Computed values

| Crystal | Symmetry | System | Method | Remark | Result | experiment |
|---|---|---|---|---|---|---|
| Pb3Sn2SeTe4 | I4mm | (100) surface, 4.5 Å film | r²SCAN | - | conduction band minimum below the vacuum level 3.6 eV | - |
| Sn3Si3Ge2 | Cm | - | r²SCAN | - | mean nearest-neighbour (NN) distance of germanium for a coordination number of 4 2.518 angstrom; mean nearest-neighbour (NN) distance of silicon for a coordination number of 4 2.535 angstrom | - |
| orthorhombic AlGaIn2As3P | Pmm2 | - | PBE | - | shear sound speed (polycrystalline) 2.654 km/s; Debye temperature from elastic constants 297.8 K | - |
| trigonal Be2CaCS | P3m1 | - | GLLB-SC | - | calculated lowest direct bandgap 3.451 eV | - |
| trigonal Zn2Na12SeS7 | P3m1 | - | PET-OMat-S (machine-learned potential) | - | incompressibility 30 GPa | - |
| InGaTe2 | R-3m | (11-20) surface, 4.2 Å film | PBEsol | - | VBM depth below vacuum 5.2 eV | - |
| triclinic SnNa4O3 | P1 | V_Na^{×} center (site 4 of 4), supercell of 32 atoms | MS2 | - | calculated max. energy gap near EF 1.963 eV; calculated energy gap between occupied and unoccupied states 0.000 eV | - |
| (11-20)-oriented trigonal BiSbTe surface | P3m1 | 6.6 Å thick film | PET-MAD-S 1.6 (machine-learned potential) | - | E_surf 0.3 J m⁻² | - |
| 3C-GaP | - | - | revPBE | - | volume per atom 22 A^3/atom | volume = 20.24 Å³/atom (diffraction) |
| triclinic Zr3HfO4S2Te2 | P1 | - | LDA | - | volume per atom 16 A^3/atom | - |
| Na2Sb2TeSe3 | Pm | - | PBEsol | - | polycrystalline shear modulus in the Voigt-Reuss-Hill approximation 21.26 GPa; isotropic Young's modulus in the Voigt–Reuss–Hill (VRH) scheme 53.48 GPa; highest Gamma-point phonon wavenumber of the calculated cell 187.1 cm^-1; excess enthalpy over a mechanical mixture of R-3m NaSbTe2 and R-3m NaSbSe2 9.448 meV/atom; Poisson's ratio (Voigt–Reuss–Hill average) 0.258; longitudinal sound velocity vl (polycrystalline) 3.579 km/s | - |
| tetragonal Si2CGe | P-4m2 | P_Ge center, 1/8 substitution | PBE | - | density of states N(E) averaged over approximately EF ± 0.4 eV 0.139 states/eV per atom | - |
| cubic Pb3SnS4 | Pm-3m | - | r²SCAN | - | E_f -0.6 eV/atom | - |
| MgI2 | - | Mg_I^{×} center in a sheet, 36-atom cell, I-rich growth conditions | LDA | doubtful: it includes the strain energy of another functional's geometry | defect formation energy 8.8 eV | - |
| cubic TiCaO3 | - | - | AM05+U | - | incompressibility 181 GPa | TiCaO3 (Pnma): bulk modulus = 179 GPa |
| B20 NiSi | - | - | LDA | - | E_f -0.5 eV/atom | NiSi (Pnma): formation enthalpy = -20.6 kcal/mol (298 K) |
| (010)-oriented orthorhombic FeSe2 surface | - | 11.6 Å thick film | PBE | doubtful | calculated bandgap energy 0.0 eV | bulk FeSe2 (Pnnm): band gap = 0.9 eV |
| trigonal Ga3PAs2 | P3m1 | V_As^{×} center (site 2 of 2), 24-atom supercell under +0.5% (0001) biaxial strain ({111} of the parent cubic lattice), pure-element chemical potentials | PBEsol | doubtful: it includes the strain energy of another functional's geometry | defect formation energy 3.2 eV | - |
| hexagonal PdLi | P-6m2 | V_Pd^{×} center, supercell of 36 atoms | vdW-DF-C09 | - | density of states N(E) averaged over approximately EF ± 0.4 eV 0.312 states/eV per atom | - |
| Pb2SSe | R-3m | - | PBEsol0 | - | calculated max. energy gap near EF 1.432 eV; calculated energy gap between occupied and unoccupied states 1.432 eV | PbS0.5Se0.5 (alloy, Fm-3m): band gap = 0.33 eV (300 K) |
| monoclinic ZrHfSe2Te2 | P2/m | atomically thin sheet, 1-layer | rVV10 | - | density of states N(E) averaged over approximately EF ± 0.2 eV 0.149 states/eV per atom | - |
| trigonal AlGaAsSb | P3m1 | - | LDA | - | shear sound speed (polycrystalline) 2.715 km/s; Debye temperature from elastic constants 307.5 K | - |
| hexagonal WMoSe4 | P-6m2 | V_W^{×} center, 24-atom cell, chemical potentials of the pure elements | PBE+D3(BJ) | - | defect formation energy 4.8 eV | - |
| (110)-oriented orthorhombic SiCO4 surface | C2221 | 13.3 Å thick film | PBE+D3(BJ) | doubtful: it includes the strain energy of another functional's geometry | E_surf 0.5 J m⁻² | - |
| monoclinic NbTe2 | C2/m | (010) surface, 5.4 Å film | PBEsol | - | ⟨dNN⟩ 2.677 angstrom; slab thickness between the outermost nuclei 4.156 angstrom; minimum distance between any two atoms 2.564 angstrom | - |
| TaAl12 | Im-3 | - | PBE | - | polycrystalline shear modulus in the Voigt-Reuss-Hill approximation 22.96 GPa; isotropic Young's modulus in the Voigt–Reuss–Hill (VRH) scheme 63.03 GPa; single-crystal elastic constant C11 134.4 GPa; single-crystal elastic constant C12 56.54 GPa; single-crystal elastic constant C44 15.89 GPa; Poisson's ratio (Voigt–Reuss–Hill average) 0.373 | - |
| Mg2CdZnS4 | R-3m | (11-20) surface, 3.7 Å film | SevenNet-0 (machine-learned potential) | - | E_surf 0.2 J m⁻² | - |
| orthorhombic PbSe | Cmcm | atomically thin sheet, 1-layer | HSE06@PBE | - | VBM depth below vacuum 4.8 eV | - |
| (010)-oriented orthorhombic NbTaAsP surface | Imm2 | 5.1 Å thick film | revPBE | - | density of states N(E) averaged over approximately EF ± 0.2 eV 0.922 states/eV per atom | - |
| (10-10)-oriented stage-1 LiC6 surface | - | 7.5 Å thick film | PBE+D3(BJ) | - | calculated bandgap energy 0.0 eV | bulk LiC6 (P6/mmm): band gap = 0 eV (a metal, no gap) |
| monoclinic ReMoS4 | Pm | atomically thin sheet, 2L | LDA | - | work function φ 4.7 eV | - |
| SnCSi10 | C222 | - | PBEsol | - | mean nearest-neighbour (NN) distance of tin for a coordination number of 4 2.556 angstrom | - |